formula; space group; functional; ΘD [K]; expt.
CaBi2; Cmcm; PBE0; 150; Debye temperature = 157 K (orthorhombic ZrSi2 type, single crystal, calorimetric, low-temperature specific heat in 500 Oe)
hcp thallium metal; -; HSE06; 92.3; Debye temperature = 94 K (hcp, calorimetric)
V2C; Pbcn; HSE06+D3; 762; VC0.5 (alloy, orthorhombic, Pbcn): Debye temperature = 490 K (calorimetric)
half-Heusler TiNiSn; F-43m; B3LYP; 395; Debye temperature = 417 K (calorimetric, low-temperature specific heat)
calcia; -; B3LYP; 663; Debye temperature = 674.9 K (rock salt, single crystal, 298 K, from elastic constants, Hill average from single-crystal constants)
hcp zinc; No. 194; HSEsol; 353; Debye temperature = 327 K (hcp, approximate)
fcc Ca; Fm-3m; HSEsol; 240; Debye temperature = 230 K (fcc, 298 K, calorimetric)
hcp rhenium; -; r²SCANh; 411; Debye temperature = 416 K (calorimetric)
monoclinic copper germanium sulfide; -; r²SCAN0; 361; Debye temperature = 254 K (300 K)
hexagonal tungsten carbide; No. 187; r²SCAN0; 692; Debye temperature = 617 K (from elastic constants, per gram-atom of alloy)
hexagonal close-packed osmium; -; HSEsol; 511; Debye temperature = 500 K (hexagonal)
marcasite-type ruthenium diantimonide; -; PBE0; 389; Debye temperature = 359 K (single crystal, calorimetric, specific heat)
Ti2CS MAX phase; -; HSE06; 795; Debye temperature = 611 K (211 MAX phase, calorimetric)
ZnWO4; P2/c; HSE06+D3; 411; -
zinc-blende HgSe; F-43m; B3LYP; 154; Debye temperature = 152 K (zinc blende, from elastic constants)
rock-salt cadmium(II) oxide; -; HSEsol; 373; Debye temperature = 255 K (NaCl structure, diffraction, divalent-ion scattering factors, X-ray Debye-Waller factors)
YNi2B2C; I4/mmm; HSEsol; 539; Debye temperature = 533 K (single crystal, calorimetric, relaxation calorimetry)
rock-salt vanadium mononitride; No. 225; r²SCANh; 871; Debye temperature = 420 K (B1, calorimetric, computed per mole of metal atoms only, low-temperature specific heat)
hcp Ru; P63/mmc; HSE06; 599; Debye temperature = 580 K (A3)
zinc-blende ZnS; -; HSE06; 359; Debye temperature = 315 K (cubic, 300 K)
gallium(III) phosphide; -; r²SCAN0; 466; Debye temperature = 450 K (zincblende)
boron carbide; No. 8; HSEsol; 1551; B4C (R-3m): Debye temperature = 1480 K (polycrystal, from elastic constants, ultrasonic pulse-echo overlap)
antifluorite magnesium plumbide; -; HSE06; 268; Debye temperature = 274 K
chalcopyrite zinc germanium arsenide; -; r²SCANh; 342; Debye temperature = 263 K (from elastic constants)
indium(III) nitride; -; HSE06; 399; Debye temperature = 660 K (298 K)
half-Heusler ZrCoSb; No. 216; HSEsol; 425; Debye temperature = 376 K (polycrystal, 96% dense, from elastic constants, from pulse-echo sound velocities)
LaV2Al20; No. 227; r²SCANh; 584; Debye temperature = 430 K (CeCr2Al20-type cubic, powder, calorimetric, heat capacity)
L12 ZrRh3; No. 221; PBE0; 472; Debye temperature = 436 K (calorimetric)
Mo2BC; Cmcm; HSEsol; 767; Debye temperature = 529 K (complex orthorhombic, calorimetric, nominal composition)
α-titanium aluminum carbide 312; -; HSE06; 827; Debye temperature = 760 K (from elastic constants, elastic measurements)
rock-salt europium monosulfide; No. 225; HSE06; 277; Debye temperature = 280 K (cubic)
α-zirconium; No. 194; PBE0; 342; Debye temperature = 291 K (calorimetric, low-temperature limit)